Simulation summary

At the PET-MAD-S 1.6 (machine-learned potential) level, TaSnSi8C10 (R3m) (remark: without LO-TO splitting) shows an ω_max(Γ) of 920 cm^-1.
At the PBE level, titanium vanadium oxide (TiVO3) (R3c) shows a formation energy of -2.6 eV/atom.
According to PBE0, KAlTe2 (I4/mcm) (+2% biaxial strain in the (001) plane, other dimensions held) has a computed E_g (direct) of 3.163 eV.
Experimentally, ZrO2 (tetragonal, P42/nmc) has a smallest direct gap of 5.87 eV (film, nanostructure, 5 nm layers in Al2O3 nanolaminate, Al2O3 absorption subtracted, optical transmission and reflection). At the GW (G₀W₀@PBE) level, ZrO2 (P42/nmc) (+3% uniaxial strain along [001], other dimensions held) shows a computed E_g (direct) of 5.728 eV.
At the rVV10 level, ruthenium cobalt nickel silicide (RuCoNiSi6) (I4mm) (remark: doubtful: it includes the strain energy of another functional's geometry) shows a formation energy of -0.2 eV/atom.
At the PBEsol+D3(BJ) level, SSeSn (C2/m) (+1% uniaxial strain along [010]) shows an electron effective mass m* of 0.32 m_e.
Measurements on GaAlO3 (alloy, R-3c) find a band gap of 6.45 eV (film, XPS energy-loss onset). At the HSE06@PBE level, gallium aluminum oxide (GaAlO3) (R-3) (-1.5% biaxial strain in the (0001) plane) shows a computed E_g (direct) of 5.833 eV.
At the SevenNet-0 (machine-learned potential) level, NiPt6Si (P4/mmm) shows a formation energy of -0.2 eV/atom.
Measurements on AgAlO2 (Pna21) at ambient pressure find a band gap of 2.95 eV (powder). According to HSE06, AgAlO2 (P63/mmc) (at 8 GPa) has a computed energy gap of 3.0 eV.
According to MACE-MPA-0 (machine-learned potential), Ag2ReMoO6 (R-3) has an atomic volume of 12 Å^3/atom.
According to r2SCAN, calcium manganese silicide (CaMnSi) (P4/nmm) (-0.75% uniaxial strain along [001]) has a total magnetic moment per atom of 0.8 Bohr magnetons per atom.
In experiments on MgZnO2 (alloy, P63mc), the band gap is 4.5 eV (film). According to r2SCAN, MgZnO2 (P-4m2) (-2% biaxial strain in the (001) plane) has a computed E_g (direct) of 2.506 eV.
According to MACE-MPA-0 (machine-learned potential), AuAg9In2 (P4/mmm) (-1.2% biaxial strain in the (100) plane) has an elastic strain energy of 1.097 meV per atom and a mean biaxial stress (tension positive) of -0.821 GPa.
According to PBE+rVV10L, LiAg7 intermetallic (Fm-3m) (+1.5% shear strain between [001] and [110]) has an elastic strain energy of 0.562 meV per atom and a shearing stress of 0.741 GPa.
According to PET-MAD-S 1.6 (machine-learned potential), AlCu intermetallic (P-6m2) (+2% uniaxial strain along [1-100], other dimensions held) has a min. optical phonon freq. at Γ (imag. as negative) of 180.0 cm^-1.
According to PET-MAD-S 1.6 (machine-learned potential), scandium cadmium carbide (Sc3CdC) (Pm-3m) (remark: without LO-TO splitting) has an ω_max(Γ) of 461 cm^-1.
At the PBE level, tin arsenide (Sn4As3) (R-3m) (remark: doubtful) shows a N(E) within ~0.2 eV of E_F of 0.358 states/eV per atom.
At the PBEsol level, ordered Ga0.5In0.5N (P3m1) shows an atomic volume of 13 Å^3/atom.
Experimentally, unstrained AsCuS (Pnma) has a volume of 19.35 Å³/atom (298 K, diffraction). At the PBE level, lautite (AsCuS) (+1% biaxial strain in the (010) plane) shows an atomic volume of 20 Å^3/atom.
According to r2SCAN, MgCu2-type Al2Sr has a N(E) within ~0.2 eV of E_F of 0.472 states/eV per atom.
In experiments on Ga2MgO4 (spinel, Fd-3m) at ambient pressure, a = 8.28 Å (polycrystal) and the density is 5.298 g/cm³ (X-ray density). At the PBEsol level, spinel Ga2MgO4 (Fd-3m) (at 10 GPa) shows a lattice parameter a of 8.225 Å, a ρ_calc of 5.438 g/cc, a mean nearest-neighbor separation of 1.942 Å and an average distance from the Ga site to its 6 nearest neighbors of 1.974 Å.
At the PBE level, Ba2F3N3Ti2 (Cm) (+1.6% biaxial strain in the (010) plane) shows a N(E) within ~0.2 eV of E_F of 0.256 states/eV per atom, an elastic strain energy of 2.995 meV per atom and a mean biaxial stress (tension positive) of 2.007 GPa.
In experiments on Ba2O6SbYb (Fm-3m), a = 8.368 Å (diffraction). According to PBE, Ba2O6SbYb (Fm-3m) has a ρ_calc of 7.334 g/cc, a mean nearest-neighbor separation of 2.232 Å, a lattice parameter a of 8.447 Å and an average distance from the Yb site to its 6 nearest neighbors of 2.203 Å.
According to PBEsol, CO4Si (P2) has an electron effective mass m* of 0.58 m_e.